Simulation summary

ScMo3 in Pm-3n, (210) surface | r2SCAN | surface energy σ 2.25 J/m²
MgTl in R-3m | r2SCAN | formation energy per atom -0.02 eV/atom; vs experimental value: MgTl (Pm-3m): formation enthalpy -12 kcal/mol (298 K)
Li-doped CuGaO2 (10^18.5 cm⁻³) grown at 900 °C with an anion share of 0.7 and a Cu share of 1 | VASP (PBEsol with hybrid band edges) | log10 of the compensating charge density in e/cm³ 18.54
Ag3NbTe4 in P-43m | r2SCANh | computed minimum direct band gap 2.09 eV | density 5.77 g cm⁻³
CaAgSb in P4/nmm | r2SCAN+rVV10 | net magnetization 0.00 μ_B/atom
Rb2B2As2O7 in R-3m | DD-r2SCANH with spin-orbit coupling | DD-r²SCANH direct–fundamental gap difference Eg,dir − Eg 0.12 eV
spinel magnesium thioaluminate, H_i | the study of a defect (r2SCAN+rVV10, against HSE06's band edges) | formation energy of the defect with the Fermi level at mid-gap, under growth conditions that favour it 1.73 eV
vacancy on a threefold site in 5.4 nm of HfO2 with a 3.3 nm SiO2 underlayer | VASP (HSE06 single points, Freysoldt) | Eb 0.000 eV | memory window width 4.78 V | base-10 logarithm of the retention time t_ret in s 7.62 | log₁₀(t_erase/s) 0.166
nickel diselenide in Pnnm | r2SCAN+rVV10 | density 6.71 g cm⁻³ | atomisation energy per atom 3.75 eV/atom | DOS(EF) 0.456 per eV per atom; vs experimental value: NiSe2 (Pa-3): density 6.7948 g/cm³ (300 K)
lithium disilicate(010) surface in Ccc2 | r2SCAN+rVV10 | surface energy σ 0.60 J/m²
Rh3Ga4 in R-3m | r2SCAN | net magnetization 0.00 μ_B/atom
LaMg2Pd in Cmcm | r2SCAN | volume 23.7 A^3/atom
SiO2(1 nm)/HfO2(2.2 nm)/MoC structure whose capping and contact planes respectively contain 2 Y and 4 Hf | VASP (PBE) | VGS(th) -0.592 V | common logarithm of the gate leakage current per unit area -2.93 A/cm² | effective work function 3.64 eV
spinel zinc aluminum selenide | HSE06 | computed minimum direct band gap 2.57 eV; vs experimental value: ZnAl2Se4 (I-4): band gap 3.52 eV (13 K, optical energy gap)
1.5 µm of Ga4AsP3, doped to 1e15 cm⁻³ | PBE phonon scattering with HSE06-matched bands in an energy-diffusion equation | drift velocity of electrons at breakdown 0.662 10⁷ cm/s
tuite (tricalcium phosphate) | r2SCAN+rVV10 | net magnetization 0.00 μ_B/atom
Rb2BaH4 in I-42d | r2SCAN+rVV10 | formation energy per atom -0.42 eV/atom
Ac3InN in Pm-3m | r2SCAN+rVV10 | density 8.87 g cm⁻³ | E_hull (compound itself excluded from the hull) -89 meV per atom | atomisation energy per atom 4.68 eV/atom | DOS(EF) 0.39 per eV per atom
Hf2Te(001) surface in C2/m | r2SCAN+rVV10 | E_vac − EF 3.48 eV
20 µm thick 2H-BAs layer with a doping concentration of 3.7 × 10¹⁵ cm⁻³ | PBE bands corrected to HSE06 with PBE electron-phonon scattering, in energy-diffusion and device equations | V_(BR) 404 V | critical electric field strength Ecr 0.757 MV/cm
10^20.64 cm⁻³ Ta-doped WSe2 from growth at 900 °C and anion share 0.6 | HSE06 defect energies with mass action | log10 p (cm^-3) 20.64 | supersaturation Δμ -0.120 eV
Li2BN2 in I4/mmm | PBE | volume 12.5 A^3/atom
Cu2CdI4(101) surface in I-42m | r2SCAN+rVV10 | ionisation energy 5.41 eV
MgZnO2 in Pmmn | r2SCAN | formation energy per atom -2.25 eV/atom